We ran DFT-r2SCAN on orthorhombic Cu<sub>2</sub>MgCl<sub>4</sub> in Aem2, No. 39 (at 2 GPa) and found that its volume is 21 Å³ per atom. We ran PET-OMAD-S (machine-learned potential) on rhombohedral Mo<sub>2</sub>Ru<sub>5</sub> in R-3m, No. 166 and found that its volume is 14 Å³ per atom. We ran SevenNet-0 (machine-learned potential) on Fe2CoGe in F-43m and found that its volume is 12 Å³ per atom. We ran DFT-PBEsol on tetragonal Ti<sub>6</sub>RhCu in I4/mmm, No. 139 and found that its volume is 15 Å³ per atom. We ran DFT-r2SCAN on rhombohedral MgCd<sub>4</sub>S<sub>4</sub>Te in R3m, No. 160 (-1.2% uniaxial strain along [0001]) and found that its volume is 26 Å³ per atom. We ran DFT-r2SCAN on trigonal HfNbMo<sub>2</sub>N<sub>4</sub> in P-3m1, No. 164 and found that its volume is 11 Å³ per atom. We ran DFT-PBEsol on orthorhombic HfZr<sub>2</sub>N in Immm, No. 71 and found that its volume is 18 Å³ per atom. When hexagonal NbS in P-6m2, No. 187 (+0.75% biaxial strain in the (0001) plane) is calculated with DFT (LDA), the volume is 15 Å³ per atom. As measured, unstrained NbS (P-6m2) has a volume of 15.55 Å³/atom (diffraction). We ran TPSS on L12 PtNi<sub>3</sub> in Pm-3m, No. 221 and found that its volume is 12 Å³ per atom. We ran DFT-HSE06 on Ni<sub>2</sub>SiO<sub>4</sub> spinel and found that its volume is 9 Å³ per atom. When it is measured, the volume is 9.30 Å³/atom (293 K, diffraction). When La2Sn2O7 in Fd-3m (+1.5% uniaxial strain along [110]) is calculated with DFT-HSE06, the volume is 14 Å³ per atom. We ran DFT-HSE06 on orthorhombic Pb<sub>5</sub>Se<sub>2</sub>S<sub>2</sub>Te in Immm, No. 71 and found that its volume is 29 Å³ per atom. When tetragonal CrGa in P4/nmm, No. 129 is calculated with DFT-r2SCAN, the volume is 13 Å³ per atom. In experiments on CrGa (R-3m), the volume is 13.78 Å³/atom (diffraction). We ran EAM (force field) on tetragonal Co<sub>2</sub>AgCu in P4mm, No. 99 and found that its volume is 13 Å³ per atom. We ran DFT-r2SCAN on monoclinic Lu<sub>2</sub>Si<sub>2</sub>O<sub>7</sub> in C2/m, No. 12 and found that its volume is 13 Å³ per atom. Experiment gives Lu2Si2O7 (C2/m) a volume of 12.51 Å³/atom (293 K, diffraction). When CaCu2HfS4 in I222 (at 3 GPa) is calculated with WC, the volume is 19 Å³ per atom. When CuHg2GaSe4 in Cm is calculated with DFT-PBEsol, the volume is 25 Å³ per atom. We ran DFT-r2SCAN on tetragonal CoPt<sub>6</sub>Al in P4/mmm, No. 123 and found that its volume is 15 Å³ per atom. When stannite Cu<sub>2</sub>CdSnS<sub>4</sub> in I-42m, No. 121 is calculated with DFT-PBEsol, the volume is 21 Å³ per atom. We ran DFT-r2SCAN on rhombohedral Ti<sub>2</sub>Ag<sub>5</sub> in R-3m, No. 166 (at 6 GPa) and found that its volume is 16 Å³ per atom. When PbMgSeTe in P2/m is calculated with DFT-PBEsol, the volume is 27 Å³ per atom. We ran r2SCAN+D3(BJ) on triclinic C<sub>22</sub>H<sub>4</sub>F<sub>8</sub>O<sub>2</sub> in P-1, No. 2 (at 6 GPa) and found that its volume is 9 Å³ per atom. As measured, C22H4F8O2 (P-1) at ambient pressure has a volume of 11.08 Å³/atom (296 K, diffraction). When FeSi-type CrGe (at 3 GPa) is calculated with DFT-r2SCAN (remark: doubtful), the volume is 14 Å³ per atom. When orthorhombic InGa<sub>2</sub>AlSb<sub>4</sub> in Fmm2, No. 42 is calculated with DFT-r2SCAN, the volume is 31 Å³ per atom.